Computed values

compound & space group & system & method & remark & result & lab value \\
\hline
LaSF & Pnma & Se substituting for S, 25% Se & DFT (PBEsol) & - & a-axis length 6.875 Å; cell length b 4.186 Å; unit-cell parameter c 9.331 Å; average distance from the dopant site to its 11 nearest neighbors 3.293 Å; change in cell volume per atom 2.325 % & - \\
β-TiBa$_2$O$_4$ & - & $\mathrm{Bi_{Ba}}$ (8-fold site), 1 of 8 replaced & hybrid DFT (HSE06) & - & calculated largest spacing between adjacent energy levels near the Fermi level 2.332 eV; calculated energy gap between occupied and unoccupied states 1.788 eV; net spin magnetic moment per cell 1 μB; maximum site-projected spin moment 0.185 μB & - \\
Ir$_3$RuCa$_2$Si$_4$ & No. 115 & neutral $\mathrm{Ru_{i}}$, relative to the pure elements, supercell of 40 atoms & hybrid DFT (HSE06) & doubtful: it includes the strain energy of another functional's geometry & E$_f$ 2.63 eV & - \\
Zn$_3$HgS$_3$Te & No. 8 & neutral $\mathrm{Vac_{S}}$ (site 3 of 3), relative to the pure elements, supercell of 32 atoms & DFT (PBEsol) & - & E$_f$ 3.16 eV & - \\
PtLa$_2$Ge$_3$ & No. 25 & - & r2SCAN-L & - & N(E) within ~0.4 eV of E$_F$ 0.455 states/eV per atom & - \\
Zn$_2$NiCuGe & No. 10 & - & DFT (r2SCAN) & - & average distance between Ge and its 6 nearest neighbours 2.398 Å & - \\
Cu$_2$NiRh & No. 119 & $\mathrm{Ir_{Rh}}$, 1 of 8 replaced & DFT (r2SCAN) & - & N(E) within ~0.4 eV of E$_F$ 0.819 states/eV per atom; spin polarization P close to the Fermi level -44.41 %; net spin magnetic moment per cell 11.46 μB; maximum site-projected spin moment 0.824 μB & - \\
InPd4Sb3 & Imm2 & - & DFT (r2SCAN) & - & N(E) within ~0.2 eV of E$_F$ 0.422 states/eV per atom & - \\
ZnPbSeTe & No. 156 & sheet, 2-layer & HSE06+D3 & doubtful & VBM depth below vacuum 5.85 eV & - \\
Lu2Si2O7 & C2/m & H substituting for O (site 3 of 3), 1 in 28 & vdW-DF-cx & doubtful: it includes the strain energy of another functional's geometry & substitution energy 6.54 eV & - \\
Al$_2$Co$_2$RhIrTi$_2$ & No. 115 & $\mathrm{Cu_{Co}}$ (site 1 of 2), 1 of 8 replaced & hybrid DFT (HSE06) & doubtful: it includes the strain energy of another functional's geometry & substitution energy 1.17 eV & - \\
La3TiAlS7 & P63 & Cl substituting for S (site 3 of 3), 1 in 14 & r2SCAN+rVV10 & doubtful: it includes the strain energy of another functional's geometry & substitution energy 0.02 eV & - \\
Pb$_6$S$_4$SeTe & No. 8 & neutral $\mathrm{Vac_{Pb}}$ (next to 3 S and 2 Te), relative to the pure elements, supercell of 36 atoms & mBEEF & doubtful: it includes the strain energy of another functional's geometry & E$_f$ 1.70 eV & - \\
Au$_2$Ca$_5$ & No. 15 & - & DFT (r2SCAN) & - & a-axis length 16.83 Å; cell length b 6.905 Å; unit-cell parameter c 7.709 Å; ρ 4.446 g/cm³; mean nearest-neighbour distance 3.006 Å; angle between the a and c axes of the conventional cell 97.64 degrees & a = 16.857, b = 6.809, c = 7.746 Å (diffraction, on the paper's own axes) \\
HfTiFe2Ir2Ga2 & P-4m2 & neutral Ti vacancy, 32-atom cell & DFT (r2SCAN) & doubtful & N(E) within ~0.4 eV of E$_F$ 0.404 states/eV per atom; spin polarization P close to the Fermi level 3.97 %; net spin magnetic moment per cell 4.568 μB; maximum site-projected spin moment 2.437 μB & - \\
AlY$_3$(1 1 1) surface & No. 221 & 10.9 Å thick & LDA (VWN) & doubtful: it includes the strain energy of another functional's geometry & surface energy γ 1.18 J/m2 & - \\
SnSi7C2Ge6 & Cm & N substituting for C (4-fold site), 1 in 6 & DFT (r2SCAN) & doubtful & substitution energy -0.38 eV & - \\
cubic BaSi$_2$ & - & $\mathrm{Zr_{Ba}}$, 1 of 8 replaced & DFT (PBEsol) & doubtful & substitution energy 1.86 eV & - \\
La2Cu4ZnSi3 & C222 & Pb substituting for Si (4-fold site), 1 in 9 & DFT (PBEsol) & - & substitution energy 0.87 eV & - \\
AuNi$_2$PtSc$_4$(10$\bar{1}$0) surface & No. 166 & 3.9 Å thick & DFT (PBEsol) & - & vacuum work function 3.21 eV & - \\
Y$_2$SSe$_2$(0 1 0) surface & No. 71 & 5.6 Å thick & WC & - & VBM depth below vacuum 5.68 eV & - \\
WPt2 & Immm & In substituting for Pt, 25% In & DFT (r2SCAN) & - & N(E) within ~0.4 eV of E$_F$ 0.607 states/eV per atom & - \\
Co3Cu5 & Fmmm & - & PET-OMat-S (machine-learned potential) & - & volume per atom 11.5 Å³ per atom & - \\
SbAsSe$_4$ & No. 8 & - & HSE06+D3(BJ) & doubtful: it includes the strain energy of another functional's geometry & ΔH$_{mix}$ relative to AsSe$_2$ (C2/m) and SbSe$_2$ (C2/m) 11.29 meV/atom & - \\
GaNiRh$_2$Sc$_4$(10$\bar{1}$0) surface & No. 166 & 5.2 Å thick & hybrid DFT (HSE06) & - & N(E) within ~0.2 eV of E$_F$ 0.491 states/eV per atom & - \\
Mo$_3$Ta$_5$ & No. 123 & neutral $\mathrm{Mo_{Ta}}$ (site 3 of 3), 32-atom supercell & rMS-RPBEl & - & N(E) within ~0.4 eV of E$_F$ 0.865 states/eV per atom & - \\
Sn$_2$K$_3$RbI$_{12}$ & No. 1 & - & DFT (PBEsol) & - & volume per atom 40.5 Å³ per atom & - \\
HgAgAu$_5$Pd$_2$ & No. 8 & - & SOGGA & - & volume per atom 16.4 Å³ per atom & - \\
Mn$_6$BGe$_2$ & No. 157 & neutral $\mathrm{Vac_{Ge}}$, 27-atom supercell & DFT-LDA & - & N(E) within ~0.4 eV of E$_F$ 0.828 states/eV per atom; spin polarization P close to the Fermi level -5.98 %; net spin magnetic moment per cell 53 μB; maximum site-projected spin moment 3.459 μB & - \\
RbCl$_2$(1 0 0) surface & No. 139 & 4.5 Å thick & hybrid DFT (HSE06) & - & surface energy γ 0.19 J/m2 & - \\
MoTi$_3$Si$_4$(0 1 0) surface & No. 36 & 9.9 Å thick & HISS+SOC & doubtful: it includes the strain energy of another functional's geometry & surface energy γ 2.60 J/m2 & - \\
SrCaGe & F-43m & Lu substituting for Ca, 1 in 8 & hybrid DFT (HSE06) & doubtful & calculated largest spacing between adjacent energy levels near the Fermi level 0.802 eV; net spin magnetic moment per cell 0.000 μB; maximum site-projected spin moment 0.000 μB & - \\